Simulation summary

* BaSI (C2/m): r²SCAN hole mass (harmonic mean over directions) 1.412 m_e
* WSSe (Pm), 2D sheet, thickness of 4 layers: r2SCAN+D3(BJ) hole mass (harmonic mean over directions) 0.826 m_e
* Al5P2As3 (Imm2): WC hole mass (harmonic mean over directions) 0.397 m_e
* Hf2ZrS3Se3 (P31m): r²SCAN hole mass (harmonic mean over directions) 0.324 m_e
* Be2Mg4Te3Se2S (Cm): PBEsol hole mass (harmonic mean over directions) 0.448 m_e, energy of mixing from BeMg2Te2Se and BeMg2SeS2 in the Cm structure -6.105 meV/atom
* Li2PdBr6 (P-31m): LDA hole mass (harmonic mean over directions) 1.697 m_e, elastic constant C11 44.28 GPa, elastic constant C12 12.01 GPa, elastic constant C13 6.49 GPa, elastic constant C33 21.80 GPa
* Ga5ScN6 (C2/m): GLLB-SC hole mass (harmonic mean over directions) 0.682 m_e
* Mg2AuGaSe4 (I-42m): LDA hole mass (harmonic mean over directions) 0.315 m_e
* LiBS2 (I-42d): rMS-RPBEl hole mass (harmonic mean over directions) 0.524 m_e
* MgSnAt4 (C2/m): rVV10 hole mass (harmonic mean over directions) 0.500 m_e, shear modulus (Hill average) 8.43 GPa, Young's modulus (Hill average) 21.93 GPa, Poisson's ratio (Hill average) 0.301
* Ca3Y3P3TeS2 (Cm): GLLB-SC hole mass (harmonic mean over directions) 0.689 m_e
* GeSnSeTe (Cm): PBEsol (remark: doubtful: the gap is so narrow that the bands may be inverted) hole mass (harmonic mean over directions) 0.302 m_e
* MgLa2PtO6 (P21/c): r²SCAN hole mass (harmonic mean over directions) 2.046 m_e
* Ca2MoWO8 (P2/c): HLE17 hole mass (harmonic mean over directions) 2.654 m_e
* Sn2PtS5Se (Cm): PBEsol hole mass (harmonic mean over directions) 0.636 m_e
* SnBiSbTe4 (P2/m), 2D sheet, thickness of 2 layers: r2SCAN+rVV10 hole mass (harmonic mean over directions) 0.382 m_e
* W3Mo2S7Se3 (Cm), sheet, 1 layer: optB88-vdW (remark: doubtful) hole mass (harmonic mean over directions) 2.693 m_e
* α-PbO2-type germanium(IV) oxide (Pbcn): SCAN hole mass (harmonic mean over directions) 0.960 m_e
* Mg2Ge3O8 (C2/m): HSE12s (remark: doubtful) hole mass (harmonic mean over directions) 2.325 m_e
* W2Mo3S6Se4 (Cm), 2D sheet, 1L: r2SCAN+D3(BJ) hole mass (harmonic mean over directions) 0.513 m_e
* Al4P2AsSb (P3m1): BEEF-vdW hole mass (harmonic mean over directions) 0.292 m_e
* Ba4Pd2TeS (Imma): r²SCAN hole mass (harmonic mean over directions) 0.253 m_e, energy of mixing from Ba2PdS and Ba2PdTe in the Imma structure 38.30 meV/atom
* Ba2V2O7 (C2/m): PBEsol hole mass (harmonic mean over directions) 2.725 m_e
* carborundum (R3m), 2D sheet, thickness of 2 layers: rVV10 hole mass (harmonic mean over directions) 1.115 m_e
* rhombohedral chromic chloride: r²SCAN hole mass (harmonic mean over directions) 2.778 m_e, largest spin moment on one atom 2.956 μB [experimental value: ordered moment = 2.86 μB (for Cr, at 5.5 K, by neutron diffraction, on a single crystal)]
* AgGaP2S6 (C2): r²SCAN hole mass (harmonic mean over directions) 0.892 m_e, median energy of the optical transitions 6.011 eV
* KAuCl2 (C2/m): r²SCAN (remark: doubtful) hole mass (harmonic mean over directions) 2.249 m_e
* Rb2PdO2 (Cmc21): WC hole mass (harmonic mean over directions) 2.136 m_e
* ScAl3Se4Te2 (C2): r²SCAN (remark: doubtful) hole mass (harmonic mean over directions) 0.393 m_e
* stannous selenide (P21/m), 2D sheet, thickness of 2 layers: r²SCAN (remark: doubtful: the cells may differ in a second way, such as a distortion that only some of them made, so their differences needn't come from the stated change) hole mass (harmonic mean over directions) 0.237 m_e
* HgB2C8N8 (P-3m1): LDA (remark: doubtful) hole mass (harmonic mean over directions) 5.222 m_e
* Cs2HfBr2Cl3I (Fmm2): mTASK hole mass (harmonic mean over directions) 1.030 m_e